DFT results

When Y2Pt10Al3Ga [Amm2] is calculated with GGA-PBEsol, the V/N is 15.6 Å³ per atom.
When NbNi4Al [F-43m] is calculated with HSE06, the V/N is 12.1 Å³ per atom.
When InGaP2 [Cm] is calculated with GGA-PBEsol, the V/N is 22.6 Å³ per atom.
When Lu8O8H3F5 [R3m] is calculated with SevenNet-l3i5 (machine-learned potential), the V/N is 12.3 Å³ per atom.
We ran GGA-PBEsol on Pt8Pd [I4/mmm] and found that its V/N is 15.0 Å³ per atom.
When AgAu3Al2 [Amm2] is calculated with MACE-MPA-0 (machine-learned potential), the V/N is 16.9 Å³ per atom.
We ran LDA on ScSbSe3 [P21/m] and found that its V/N is 24.6 Å³ per atom.
When Hf3PdNiCuAl3 [P-6] is calculated with HSE06, the V/N is 16.4 Å³ per atom.
When CsRbPdSe2 [Imm2] is calculated with r²SCAN, the V/N is 31.3 Å³ per atom.
We ran GGA-PBEsol on Hf4C2SO [C2/m] and found that its V/N is 13.3 Å³ per atom.
We ran GGA-PBEsol on Y3AuAl3Ge2 [P-62m] and found that its V/N is 19.8 Å³ per atom.
We ran PET-MAD-S 1.6+D3(BJ) (machine-learned potential) on Mg2HgZnS4 [P3m1] and found that its V/N is 22.4 Å³ per atom.
We ran GGA-PBEsol on B1 CaPo and found that its V/N is 33.6 Å³ per atom.
We ran r2SCAN+rVV10 on Co2MgSi [Immm] and found that its V/N is 11.1 Å³ per atom.
When MnAl2O4 spinel is calculated with SCAN (remark: not the ground state), the V/N is 9.8 Å³ per atom.
When PdNi2Ge2 [Pm] is calculated with GGA-PBEsol, the V/N is 13.2 Å³ per atom.
We ran PET-OMat-S+D3(BJ) (machine-learned potential) on Bi4Sb2S2Te7 [P1] and found that its V/N is 31.3 Å³ per atom.
When CaMgF4 [I41md] is calculated with PET-OMat-S+D3(BJ) (machine-learned potential), the V/N is 13.5 Å³ per atom.
We ran r²SCAN on Y2Ag2Te3Se [P-3m1] and found that its V/N is 27.9 Å³ per atom.
We ran PET-MAD-S 1.6 (machine-learned potential) on Mg2LaPd [Cmcm] and found that its V/N is 23.7 Å³ per atom.
As measured, ZrO2 (P21/c) has a volume of 11.70 Å³/atom (diffraction). When ZrO2 [C2/m] is calculated with HSE06, the V/N is 14.8 Å³ per atom.
We ran MACE-MPA-0 (machine-learned potential) on ordered CsCl0.75Br0.25 [I4/mmm] and found that its V/N is 45.2 Å³ per atom.
When Hf2Zr2TiN5 [I4mm] is calculated with GGA-PBEsol, the V/N is 11.2 Å³ per atom.
We ran GGA-PBEsol on CsKNH5 [Cm] and found that its V/N is 17.3 Å³ per atom.
When Ni5PbAs [P4/mmm] is calculated with SevenNet-0 (machine-learned potential), the V/N is 13.5 Å³ per atom.
We ran r²SCAN on CdSiN2 [Pna21] and found that its V/N is 11.9 Å³ per atom.
When CrNi5Zn4 [P4/mmm] is calculated with MACE-MPA-0 (machine-learned potential), the V/N is 11.9 Å³ per atom.
We ran HSE06 on Cs4KCuO2S [P4/mmm] and found that its V/N is 34.0 Å³ per atom.
We ran r2SCAN-L on BeZn2Hg2Te5 [Pm] and found that its V/N is 30.3 Å³ per atom.
When SrIn2Bi [Pmmn] is calculated with r²SCAN, the V/N is 32.2 Å³ per atom.
When NbW8 [I4/mmm] is calculated with r²SCAN, the V/N is 16.1 Å³ per atom.
We ran GGA-PBEsol on Sr2FeCoN4 [Cmc21] and found that its V/N is 13.6 Å³ per atom.